{"formula": "CrSb3C8N8H20F24", "sg": "P1, No. 1", "xc": "HSE06", "calculated band gap [eV]": 2.97}
{"formula": "PrZrO2N", "sg": "P2_1/c, No. 14", "xc": "r2SCAN", "remark": "4f levels left out", "calculated band gap [eV]": 2.34}
{"formula": "CaLaCrTiO6", "sg": "Pc", "xc": "HSE06", "calculated band gap [eV]": 3.83}
{"formula": "InTe2Se", "sg": "P2_1/m, No. 11", "xc": "HSE06", "calculated band gap [eV]": 0.00}
{"formula": "Rb2CaCl4", "sg": "I4/mmm, No. 139", "xc": "HSE06", "calculated band gap [eV]": 6.27}
{"formula": "Zn3BeS4", "sg": "I-42m, No. 121", "xc": "G0W0 with spin-orbit coupling", "calculated band gap [eV]": 4.39}
{"formula": "Ag32Zr7SiSe32", "sg": "I-42m, No. 121", "xc": "HSEsol", "calculated band gap [eV]": 1.56}
{"formula": "K2Nb3F9", "sg": "P-1, No. 2", "xc": "HSE06", "calculated band gap [eV]": 2.25}
{"formula": "MnCo2Ga4", "sg": "Immm, No. 71", "xc": "r2SCAN", "calculated band gap [eV]": 0.00}
{"formula": "stannite Cu2ZnGeS4", "sg": "I-42m", "xc": "DD-r2SCANH with spin-orbit coupling", "calculated band gap [eV]": 1.71, "experimental value": "band gap = 2.25 eV (stannite, 300 K, direct)"}
{"formula": "Bi2MgO4", "sg": "C2/m", "xc": "DD-RSH-CAM with spin-orbit coupling", "calculated band gap [eV]": 3.92}
{"formula": "NaCu2NbS4", "sg": "Ama2", "xc": "HSE06", "calculated band gap [eV]": 2.58}
{"formula": "MgSb2O6", "sg": "P-31m, No. 162", "xc": "HSE06", "calculated band gap [eV]": 4.36, "experimental value": "MgSb2O6 (P42/mnm): optical gap = 4.3 eV (powder, optical)"}
{"formula": "Ag2ZnSiO4", "sg": "Pc, No. 7", "xc": "DD-r2SCANH with spin-orbit coupling", "calculated band gap [eV]": 3.20}
{"formula": "Lu2ZrO5", "sg": "Cmcm", "xc": "HSEsol", "calculated band gap [eV]": 5.69}
{"formula": "Ba18Sr35CdO54", "sg": "P1, No. 1", "xc": "HSE06", "calculated band gap [eV]": 4.17}
{"formula": "Mg3Hg2Te5", "sg": "I-4m2", "xc": "HSE06", "calculated band gap [eV]": 1.45}
{"formula": "La2Te2S", "sg": "Pnma", "xc": "r2SCAN+rVV10", "calculated band gap [eV]": 0.45}
{"formula": "Ba2Cu2HfS5", "sg": "C2/m, No. 12", "xc": "DD-r2SCANH with spin-orbit coupling", "calculated band gap [eV]": 1.30}
{"formula": "NbSb7F40", "sg": "P-1", "case": "start: r²SCAN", "xc": "GW (G0W0@r2SCAN)", "calculated band gap [eV]": 8.44}
{"formula": "Mn2SnCl6", "sg": "P-31m, No. 162", "xc": "r2SCAN+U+rVV10", "calculated band gap [eV]": 3.48}
{"formula": "Sr3Sn2O7", "sg": "I4/mmm", "xc": "HSE06", "calculated band gap [eV]": 3.90}
{"formula": "orthorhombic BeSiN2", "sg": "Pna2_1, No. 33", "xc": "DD-r2SCANH", "calculated band gap [eV]": 7.54}
{"formula": "PbTi2SnO6", "sg": "Amm2, No. 38", "xc": "r2SCAN+U", "calculated band gap [eV]": 1.80}
{"formula": "ZnGeO3", "sg": "Pnma, No. 62", "xc": "HSE06", "calculated band gap [eV]": 4.01}
{"formula": "K2SnTe5", "sg": "I4/mcm", "xc": "HSE06", "calculated band gap [eV]": 1.03}
{"formula": "Ba6SnNb4O18", "sg": "R-3m, No. 166", "xc": "r2SCAN+rVV10", "calculated band gap [eV]": 3.77}
{"formula": "La17TmBi6O36", "sg": "P1, No. 1", "xc": "r2SCANh", "remark": "4f levels left out", "calculated band gap [eV]": 3.71}
{"formula": "CuMg28AuAl2O32", "sg": "Cmmm", "xc": "r2SCANh", "calculated band gap [eV]": 1.77}
{"formula": "Cu9Al4", "sg": "P-43m", "xc": "r2SCAN", "calculated band gap [eV]": 0.00, "experimental value": "Cu9Al4 (γ2, body-centred cubic): band gap = 0 eV (metallic, no gap)"}
{"formula": "KCrZrS4", "sg": "P2/m, No. 10", "xc": "HSE06", "calculated band gap [eV]": 1.87}
{"formula": "Cu2HgSiSe3S", "sg": "Cm, No. 8", "xc": "HSE06", "calculated band gap [eV]": 1.11}